compound & symmetry & case & functional & remark & result & measured \\
\hline
YSc2N3 & Immm & +0.5% uniaxial strain along [100] & SevenNet-l3i5 (machine-learned potential) & without LO-TO splitting & highest-frequency Γ mode without LO–TO splitting 551 cm^-1 & - \\
Al4ZrC4 (aluminum zirconium carbide) & #164 & +4.5% shear strain between [11-20] and [0001] & r2SCAN+D3(BJ) & - & calculated band-gap energy 0.00 eV & - \\
MgPb2TeO6 & Fm-3m & +0.75% biaxial strain in the (001) plane & DFT-PBEsol & - & average volume per atom 12.8 Å3/atom & unstrained MgPb2TeO6 (Fm-3m): volume 12.79 Å³/atom (diffraction) \\
Sr2ZnMoO6 & Fm-3m & +2.25% biaxial strain in the (110) plane & DFT-PBEsol & - & average volume per atom 12.7 Å3/atom & unstrained Sr2ZnMoO6 (I4/m): volume 12.46 Å³/atom (diffraction) \\